Compound & Symmetry & Theory & Volume [Å³/atom] & expt. \\
\hline
rutile MgF$_2$ & - & rVV10 & 11.2 & volume = 10.73 Å³/atom (diffraction) \\
Th$_2$Se$_5$ & Pbcn, orthorhombic & r2SCANh & 24.6 & volume = 24.07 Å³/atom (diffraction) \\
C40 TaSi$_2$ & - & r2SCAN+D3 & 14.2 & volume = 14.47 Å³/atom (diffraction) \\
pyrite FeS2 & Pa-3 & MACE-MPA-0 (a learned potential that was trained on PBE), at its own relaxed structure and not DFT's & 13.2 & volume = 13.25 Å³/atom (diffraction) \\
C15 YFe$_2$ & - & revPBE+D3 & 15.3 & - \\
rock-salt LaSe & Fm-3m & optB86b-vdW & 27.9 & volume = 27.65 Å³/atom (diffraction) \\
spinel CdCr$_2$O$_4$ & Fd-3m, cubic & PBE0 & 11.3 & volume = 11.34 Å³/atom (diffraction) \\
BaNd$_2$CuO$_5$ & P4/mbm, tetragonal & r²SCAN & 14.6 & volume = 14.52 Å³/atom (diffraction) \\